## hexagonal VBiTe4 (P-6m2), lattice parameters set to BiTaTe4 values
PBE+D3(BJ) results
net moment: 0.15 μB per atom

## cubic HgLu2S4 (Fd-3m)
MACE-MPA-0 (machine-learned potential) results
volume: 25.0 Å³ per atom

## ZrSi2 (Cmcm)
WC results
remark: doubtful: it includes the strain energy of another functional's geometry
energy of formation: -0.73 eV per atom
measured: formation enthalpy -159.41 kJ/mol (298 K)

## orthorhombic Cr3Ge (Cmmm)
GGA-PBE results
volume: 12.6 Å³ per atom

## tetragonal NiNd2O4 (I4/mmm), (110)-plane biaxial strain: +2%
PET-OMat-S (machine-learned potential) results
energy relative to the unstrained cell: 10.07 meV/atom
mean in-plane stress, positive in tension: 5.560 GPa

## tetragonal AuBr (I4_1/amd), under 2 GPa pressure
PBE+D3 results
hole mass (harmonic mean over directions): 0.450 m_e

## CdSeO4 (Cmcm)
GGA-PBE results
density: 4.656 g/cm³
mean distance to the nearest neighbour: 1.767 Å
lattice constant a: 5.693 Å
lattice constant b: 8.684 Å
lattice constant c: 7.368 Å
mean distance from the Cd site to its 6 nearest neighbours: 2.338 Å

## tetragonal SrLi2GeS4 (I-42m), (001)-plane biaxial strain: +1.6%
PET-MAD-S 1.6 (machine-learned potential) results
volume: 21.4 Å³ per atom
measured: unstrained SrLi2GeS4 (I-42m): volume 20.73 Å³/atom (293 K, diffraction)

## orthorhombic PbCdSeTe (Pmm2)
r²SCAN results
energy of formation: -0.47 eV per atom

## wurtzite CuBr
GGA-PBE results
bulk modulus: 43 GPa
measured: CuBr (F-43m): bulk modulus 36.6 GPa (powder, high-pressure neutron diffraction)

## tetragonal CoCdO2 (P-4m2)
GGA-PBEsol results
remark: not the ground state
elastic constant C12: 115.6 GPa
elastic constant C13: 117.5 GPa
elastic constant C33: 120.2 GPa
elastic constant C44: 17.58 GPa
largest spin moment on one atom: 2.525 μB
Poisson's ratio (Hill average): 0.437

## BaAg2Ga (R-3m)
PET-OMat-S (machine-learned potential) results
volume: 27.3 Å³ per atom